* MnFe₄Ga (P3m1): r²SCAN computed bandgap 0.00 eV
* BaMnSe₃ (C2/c): HSE06 computed bandgap 0.18 eV
* Ti₄Mn₃Pt (Im-3m): r²SCAN computed bandgap 0.00 eV
* lead fluoride (Fm-3m): HSE06 computed bandgap 5.73 eV [measured: band gap = 5.84 eV (298 K, reflectance)]
* alpha-sodium antimony disulfide: HSE06 computed bandgap 1.40 eV [measured: optical gap = 1.73 eV (at room temperature, by diffuse reflectance, on a powder)]
* Ba₄Bi₂O₉ (P-1): evGW0 computed bandgap 2.77 eV
* thortveitite-type In2Ge2O7 (C2/m): HSE06 computed bandgap 3.82 eV [measured: band gap = 4.43 eV]
* Sc₃Co₈Sn (P3m1): r²SCAN computed bandgap 0.00 eV
* CeCrN₂ (Pnma): r²SCAN computed bandgap 0.35 eV
* K2SbF5 (Cmcm): r²SCAN computed bandgap 5.29 eV
* SrMg₃Si₄O₁₂ (C2): HSE06 computed bandgap 6.55 eV
* silicon phosphide (P6₃/mmc): HSE06 computed bandgap 0.92 eV [measured: SiP (Cmc21): band gap = 1.71 eV]